ordered Ge0.25Si0.75O2 (C2) was studied in MS2 (remark: doubtful: it includes the strain energy of another functional's geometry), where its ΔHf equals -2.59 eV/atom.

CoGe (cobalt monogermanide) (R-3m) (+1% (11-20) biaxial strain, out-of-plane dimension fixed) was studied in DFT (PBE), where its net magnetization equals 0.16 μB/atom.

Br6Rb2Se (Fm-3m) (fixed K2SeBr6 cell) was studied in HSE06@PBE, where its calculated bandgap energy equals 2.29 eV.

Within HSE06@PBE, HfO8Si3 (C2) is found to have a calculated minimum direct band gap of 6.826 eV.

Within DFT (PBE), BiGaO4 (P3121) (+1.5% (0001) biaxial strain) is found to have a calculated minimum direct band gap of 1.038 eV.

Within DFT (PBE), ordered InAs0.5P0.5 (P-4m2) is found to have a softest optical mode frequency at q = 0 (negative if unstable) of 57.46 1/cm.

ordered Si0.5Ge0.5 (P-6m2) was studied in DFT-LDA, where its GH equals 61.26 GPa, its VRH Young's modulus equals 148.4 GPa, its elastic tensor component C11 equals 178.8 GPa, its elastic tensor component C12 equals 46.60 GPa and its elastic tensor component C13 equals 29.36 GPa.

Within DFT (PBEsol), In3P2Sb (P3m1) (+2% (0001) biaxial strain) is found to have a volume of 28.9 A^3/atom.

Within r2SCAN meta-GGA, GeTh2 (I4/mcm) (remark: without LO-TO splitting) is found to have a highest optical phonon frequency at Γ of 169 1/cm.

Within GFN1-xTB (tight binding), C (carbon) (R-3m) (-1% [11-20] uniaxial strain) is found to have a volume of 8.5 A^3/atom. Measurements on unstrained C (Fd-3m) find a volume of 5.67 Å³/atom (313 K, diffraction).

Within DFT (PBEsol), CNTaZr (P3m1) is found to have a softest optical mode frequency at q = 0 (negative if unstable) of 105.4 1/cm.

Within BLYP, CoNiSn2 (Pnnm) is found to have a volume of 18.5 A^3/atom.

Within MACE-MPA-0 (machine-learned potential), a sheet of Se4SnZr (fixed ZrSnS4 cell) is found to have a softest optical mode frequency at q = 0 (negative if unstable) of 44.68 1/cm.

Within DFT-LDA, beta-Y2Si2O7 (C2/m) (+3% biaxial strain in the (001) plane) is found to have a directionally averaged hole effective mass (harmonic mean) of 1.918 m_0.

Within DFT (PBEsol), Cd2NiSe4Zn (Pm) is found to have a net magnetization of 0.23 μB/atom.

Within r2SCAN meta-GGA, BaFe2O6Zr (R3) is found to have a calculated bandgap energy of 1.74 eV.

Within HSE06 hybrid DFT, a sheet of HfSTe is found to have a calculated minimum direct band gap of 1.048 eV.

GaP (gallium(III) phosphide) (P63mc) (fixed GaAs cell) was studied in GW (G0W0 from PBE), where its calculated bandgap energy equals 1.56 eV. Measurements on GaP (P63mc) find a band gap of 2.19 eV (nanostructure, film, 10 K, photoluminescence excitation).

BiKO6Ru2 (Imm2) was studied in vdW-DF-C09 (remark: doubtful: it includes the strain energy of another functional's geometry), where its ΔHf equals -1.42 eV/atom.

Within DFT (PBEsol), ordered Hf0.25Ti0.75O2 (Immm) is found to have a volume of 10.8 A^3/atom.

Within HSE06 hybrid DFT, a sheet of Ge2S5SbSc (uniaxial Δa/a0 = +1%, with a the shortest lattice vector) is found to have a calculated bandgap energy of 1.19 eV.

InGaAlP3 (Imm2) (on the lattice of InGaAlAs3) was studied in DFT (PBEsol), where its calculated minimum direct band gap equals 0.810 eV.

C2HgTi2 (P4mm) was studied in MACE-MPA-0 (machine-learned potential) (remark: without LO-TO splitting), where its highest optical phonon frequency at Γ equals 565 1/cm.

CdMgO6Zn4 (P2/m) was studied in MACE-MPA-0 (machine-learned potential), where its volume equals 10.7 A^3/atom.

ordered Co2Ge0.5Si0.5 (P-6m2) was studied in DFT (PBE), where its ΔHf equals -0.21 eV/atom.

PdGe (palladium monogermanide) (I-4m2) was studied in r2SCAN meta-GGA, where its density of electronic states g(E) within roughly 0.2 eV on either side of the Fermi level equals 0.497 states/eV per atom.

As2PbS2Te2 (R3m) was studied in DFT-LDA, where its softest optical mode frequency at q = 0 (negative if unstable) equals -36.70 1/cm.

Within SevenNet-l3i5 (machine-learned potential), ordered Hf0.5Ti0.5O2 (Cmmm) is found to have a volume of 11.7 A^3/atom.

Within PET-OMAD-S (machine-learned potential), Al6NP5 (P31m) is found to have a B0 of 94 GPa.

Within GW (G0W0 from PBE), anatase-type stannic oxide (+2% [001] uniaxial strain) is found to have a calculated bandgap energy of 3.35 eV. Experiment gives unstrained SnO2 (rutile, P42/mnm) a band gap of 3.5 eV.

Within rigid-ion Morse (force field), BaSr2O3 (P-3m1) (P3m1 order with 17% unlike pairs) is found to have an energy difference ΔE with respect to the P-3m1 arrangement having 33% dissimilar-atom pairs of 1.106 meV/atom.

Within DFT-LDA, cubic perovskite strontium stannate (10 GPa) is found to have a volume of 12.5 A^3/atom. Experimentally, SrSnO3 (Pnma) at ambient pressure has a volume of 13.07 Å³/atom (diffraction).